Simulation summary

1. TaCo2Zn (space group Fm-3m): r2SCAN meta-GGA maximum local spin magnetic moment μ_spin within a sphere 1.27 Bohr magnetons
2. rubidium iron molybdate (RbFeMo2O8) (space group P-3m1, #164): r2SCAN+U maximum local spin magnetic moment μ_spin within a sphere 4.05 Bohr magnetons [observed: RbFeMo2O8 (P-3): ordered moment = 3.9 μB (for Fe)]
3. Cr(C3H6O)2(SCN)2 (space group P-1, #2): r2SCAN+rVV10 maximum local spin magnetic moment μ_spin within a sphere 2.91 Bohr magnetons
4. V2NiGa (space group Immm, #71): r2SCAN meta-GGA maximum local spin magnetic moment μ_spin within a sphere 1.15 Bohr magnetons
5. MoFeRh6 (space group P4/mmm): r2SCAN meta-GGA maximum local spin magnetic moment μ_spin within a sphere 3.44 Bohr magnetons
6. Zr3Ti2Co3 (space group Cmcm, #63): r2SCAN meta-GGA maximum local spin magnetic moment μ_spin within a sphere 1.02 Bohr magnetons
7. Ca2FePt2 (space group Immm, #71): r2SCAN meta-GGA maximum local spin magnetic moment μ_spin within a sphere 3.14 Bohr magnetons
8. Ti2VCo (space group P4/mmm, #123): r2SCAN meta-GGA maximum local spin magnetic moment μ_spin within a sphere 1.85 Bohr magnetons
9. Co5Ge3 (space group Cmcm, #63): r2SCAN meta-GGA maximum local spin magnetic moment μ_spin within a sphere 1.44 Bohr magnetons, E(best non-AM order) − E(best AM order) -70 meV per magnetic atom
10. OsBr2F2 (space group Cmmm, #65): r2SCAN+rVV10 maximum local spin magnetic moment μ_spin within a sphere 0.91 Bohr magnetons
11. HgRhPuO6 (space group P-31c, #163): r2SCAN meta-GGA maximum local spin magnetic moment μ_spin within a sphere 1.41 Bohr magnetons
12. NiP2O6 (space group C2/c): r2SCAN+U maximum local spin magnetic moment μ_spin within a sphere 1.74 Bohr magnetons